DFT results

Mn3WO6 [R-3] was studied in r2SCAN+U, where its volume equals 11.9 Å³ per atom. Measurements on Mn3WO6 (R-3) find a volume of 11.96 Å³/atom (diffraction).
As4BeCdGe2 [I-42m] was studied in Boltzmann equation in the hybrid HSE06, where its share of the lattice thermal conductivity that is tunnelling between modes at 300 K by the Boltzmann equation in HSE06 equals 0.00 %, its ratio of the best direction's lattice thermal conductivity to the worst's at 300 K by the Boltzmann equation in HSE06 equals 1.41, its lattice thermal conductivity in its worst direction at 300 K by the Boltzmann equation in HSE06 equals 13.62 W/(m K), its mean width of the phonons, as a share of their frequency, at 300 K by the Boltzmann equation in HSE06 equals 0.50 % and its mean lattice thermal conductivity in HSE06 at 300 K equals 17.34 W/(m K).
Within HSE06, B8 MgTe (temperature: 300) is found to have a lattice thermal conductivity along c at 300 K by the Boltzmann equation in HSE06 of 3.28 W/(m K).
Cd2Cl7Na3 [Cmc21] was studied in r2SCAN, where its shear modulus equals 11 GPa and its Young's modulus equals 29 GPa.
Within Boltzmann equation in r2SCAN, BaBe2(BO3)2 [Fddd] is found to have a share of the lattice thermal conductivity that is tunnelling between modes at 300 K by the Boltzmann equation in r2SCAN of 12.77 %, a mean width of the phonons, as a share of their frequency, in r2SCAN at 300 K of 2.2 % and a mean lattice thermal conductivity at 300 K by the Boltzmann equation in r2SCAN of 4.37 W/(m K).
Within r2SCAN, Au3Pr2Sb [Pmm2] (remark: 4f moments left out) is found to have a magnetic moment of 0.00 μB per atom.
O7P2V [P21] was studied in r2SCAN+U (remark: the magnetic order is undecided), where its largest atomic moment equals 0.82 μB, its magnetisation equals 0.09 T and its lead of parallel spins over the best other order equals 0.0 meV per magnetic atom.
Within r2SCAN+rVV10, Nb5Se8 [C2/m] is found to have a formation energy of -1.02 eV per atom.
Within r2SCAN+rVV10, CaCe(AsO4)2 [I-4m2] is found to have a density of 4.73 g/cm³, an energy above competing phases of -1 meV/atom and a cohesive energy of 5.40 eV/atom.
Within r2SCAN+rVV10, the (112) surface of Bi2O2Se [I4/mmm] is found to have a surface energy of 0.70 J/m².
Within HSE06, GeO5SrZr [C2/c] is found to have a volume of 14.2 Å³ per atom.
h-C3Fe7 was studied in r2SCAN, where its largest atomic moment equals 2.41 μB, its magnetisation equals 1.90 T, its size of the spin polarisation at Fermi level equals 51 % and its lead of parallel spins over the best other order equals 63 meV per magnetic atom.